Crystal, Space group, measured, Method, Average volume per atom [Å³ per atom]
ReBi3O8, I2_13, -, r2SCAN, 16.2
sodium hydrosulfide, P2_1/m, -, r²SCAN+rVV10, 16.6
CrUO5(SO4), P21/c, -, r²SCAN+rVV10, 14.8
ordered Hf0.5Zr0.5O, P321, -, r2SCAN, 12.7
Ba2IrPtGa2, P-6m2, -, r²SCAN+rVV10, 25.9
La2ThSi2, P4/mbm, -, r²SCAN+rVV10, 27.1
CeSbNSe2, P4/nmm, -, r²SCAN+rVV10, 22.9
KH3F4, R-3c, volume = 11.86 Å³/atom (diffraction), r²SCAN+rVV10, 11.1
ScHf5As6Se12, P31m, -, r2SCAN, 25.7
Zr3Hg, Pm-3m, Zr3Hg (Pm-3n): volume = 21.48 Å³/atom (diffraction), r2SCAN, 21.7
TmTlS2, R-3m, -, r2SCAN, 25.4
ThN2H2, P2_1, -, r²SCAN+rVV10, 11.1
NpAuPb, F-43m, -, PBE, 28.0
Tm3Ni2In4, P-3m1, -, r2SCAN, 21.3
ScAg2KCl6, P2_1, -, r²SCAN+rVV10, 23.6
AlVMoO7, P-1, "AlVMoO7 (Pnma): volume = 13.97 Å³/atom (293 K, diffraction)", r2SCAN, 13.3
cesium nitrite, P2_1/c, -, r²SCAN+rVV10, 19.3
Ni2SrB2, I4/mmm, -, r2SCAN, 13.8
HgZr2H2, I4/mmm, -, r²SCAN+rVV10, 13.9
thorium monoxide, Fm-3m, -, r²SCAN+rVV10, 16.3
RbCoS2, C2/c, -, r²SCAN+rVV10, 25.1
AlHF2, Cc, -, r2SCAN, 10.2
sodium hexachlorotitanate, P-31m, -, r²SCAN+rVV10, 24.8
ZnAsO2Cl, P4mm, -, r²SCAN+D4, 15.5